Computed values

PBEsol gives a neutral Al vacancy (site 3 of 3) in GaAl3O6 (space group R3) (70-atom cell) a calculated widest DOS gap near the Fermi level E_F of 4.176 eV and a calculated highest occupied to lowest unoccupied eigenvalue gap of 0.000 eV. In experiments on GaAl3O6 (alloy, R-3c), the band gap is 7.88 eV (film, XPS energy-loss onset). PBE+D3(BJ) predicts that a Se substitutional on Cl in SiPCl (space group P1) (1 in 10) has a substitution energy of 0.88 eV. PBEsol gives a neutral Ti vacancy (site 1 of 2) in ordered Hf0.25Ti0.75N (space group R-3m) (32-atom cell, from the pure elements) a formation energy of 3.65 eV. PBE+D3(BJ) predicts that a two-dimensional (2D) nanosheet of ordered Sb2S1.5Se1.5 (space group Pm) (2 layers) has a cleavage energy E_cl of 0.53 J/m2. AM05 predicts that the (100) surface plane of HfZrN (space group Cmmm) (11.2 Å film) (remark: doubtful: it includes the strain energy of another functional's geometry) has a surface energy σ of 2.44 J/m2. PBE gives a Hg substitutional on Li in LiGaTe2 (space group R3m) (25% Hg) an a-axis lattice constant of 4.504 Å, a mean distance between the dopant and its 4 nearest neighbours of 2.887 Å and a relative variation of the volume per atom of 4.348 %. EAM (force field) predicts that NiCu2Al (space group F-43m) has an arithmetic mean of the Voigt and Reuss shear moduli of 28.17 GPa, an E_VRH of 77.86 GPa, a c11 of 115.9 GPa, a c12 of 106.7 GPa, a c44 of 73.27 GPa and a Hill-averaged Poisson ratio of 0.382. LDA gives a Ta substitutional on Sn in SnSSe (space group P-3m1) (under -0.8% of biaxial strain in the (0001) plane (on the ordered crystal's own axes), 25% Ta) (remark: doubtful) a total spin moment m_s of the cell of 0.465 μB and a largest on-site spin moment of 0.338 μB. PBE gives MnSeO4 (space group Cmcm) a formation energy from the elements of -0.94 eV per atom. PBEsol predicts that the (100) surface of K2MgCl4 (space group I4/mmm) (7.4 Å film) has an electron affinity of 1.81 eV. PW91 gives AlInO3 (space group R3c) a formation energy from the elements of -2.29 eV per atom. PBE gives Al5InP3As3 (space group P1) an average nearest-neighbor distance around In (CN = 4) of 2.590 Å. PBEsol predicts that a neutral F interstitial in ordered GaAs0.8Sb0.2 (space group Cm) (30-atom cell, from the pure elements) has a formation energy of -2.09 eV. PBE+D3(BJ) predicts that BiScSe2Te (space group R3m) has a V/N of 27.2 A^3/atom. PBE predicts that the (010) surface plane of RuNiSi2 (space group Pmn2_1) (10.9 Å film) has a calculated bandgap of 0.00 eV. r2SCAN gives a neutral As antisite on the Ga site in GaAs (32-atom cell, As-rich) (remark: doubtful: it includes the strain energy of another functional's geometry) a formation energy of 1.39 eV. PET-OMAD-S+D3(BJ) (machine-learned potential) gives the (10-10) surface plane of Ga5AlN6 (space group P31m) (4.8 Å film) a surface energy σ of 2.31 J/m2. r²SCAN+rVV10 gives a neutral Sn-on-Ge antisite (site 5 of 6) in SnGe3 (space group P3m1) (32-atom cell, Ge-rich) (remark: doubtful: it includes the strain energy of another functional's geometry) a formation energy of -0.36 eV. PBEsol gives the (0001) surface of Ti3Ag (space group P63/mmc) (9.6 Å film) a density of states within about 0.2 eV of the Fermi energy of 1.669 states/eV per atom. PBE gives a Sb substitutional on Se in a sheet of GeSe (1 in 18) a substitution energy of 1.48 eV. PBEsol predicts that a neutral Mn vacancy in InMnO3 (space group P6_3/mmc) (30-atom cell, from the pure elements) (remark: not the ground state) has a formation energy of 2.98 eV. Stillinger-Weber (force field) gives Hg3ZnSeSTe2 (space group Cm) an arithmetic mean of the Voigt and Reuss shear moduli of 18.11 GPa, an E_VRH of 48.91 GPa, a largest normal-mode wavenumber at the simulation cell's Brillouin-zone center of 401.1 cm-1, an alloy formation enthalpy from the Cm parent compounds Hg3ZnSe2Te2 and Hg3ZnS2Te2 of 3.462 meV per atom, a Hill-averaged Poisson ratio of 0.350 and a longitudinal wave velocity of the polycrystalline aggregate of 3.226 km s⁻¹. PBE gives PdNi3Si4 (space group Pm) a density of states within about 0.4 eV of the Fermi energy of 0.284 states/eV per atom. PBE gives CoNi2SiGe5 (space group Imm2) a mass density of 6.886 g/cm3, a mean nearest-neighbour distance of 2.425 Å, an a-axis lattice constant of 4.010 Å, a lattice constant b of 12.01 Å, a c of 5.682 Å and an average nearest-neighbor distance around Si (CN = 4) of 2.414 Å. MACE-MPA-0 (machine-learned potential) gives the (100) surface plane of IrO2 (space group P4_2/mnm) (6.7 Å film) a surface energy σ of 1.70 J/m2. PBEsol predicts that the (0001) surface plane of hcp Ag (space group P6_3/mmc) (9.5 Å film) has a surface energy σ of 1.03 J/m2. In experiments on Ag (Fm-3m), the mean surface energy is 1.12 J/m² (solid at melting point). WC gives NiCuAl2 (space group P4/mmm) a density of states within about 0.4 eV of the Fermi energy of 0.240 states/eV per atom. GFN1-xTB (tight binding) predicts that ordered Ge0.375Sn0.5Si0.125 (space group Cm) has an alloy formation enthalpy from the Cm parent compounds Ge3Si5 and Ge3Sn5 of 6.335 meV per atom. PBE predicts that HfSiO4 (space group Cmmm) has a mean electronic dielectric constant ε_∞ of 4.292 and a n_avg (long-wavelength limit, mean over directions) of 2.072. In experiments on HfSiO4 (phase not stated), the electronic permittivity is 3.8. PBEsol predicts that a neutral H interstitial in C11b Hf2Cu (under -0.8% of biaxial strain in the (001) plane, 27-atom cell) has a density of states within about 0.4 eV of the Fermi energy of 0.594 states/eV per atom. PBEsol+D3(BJ) predicts that a two-dimensional (2D) nanosheet of InS (space group P6_3/mmc) (3 layers) has an electron affinity of 4.87 eV. PBEsol predicts that a slab model of the (11-20) surface of PdAu (about 7 Å thick ({110} on the underlying cubic axes), with Ag for the outermost Pd) has a density of states within about 0.2 eV of the Fermi energy of 0.397 states/eV per atom.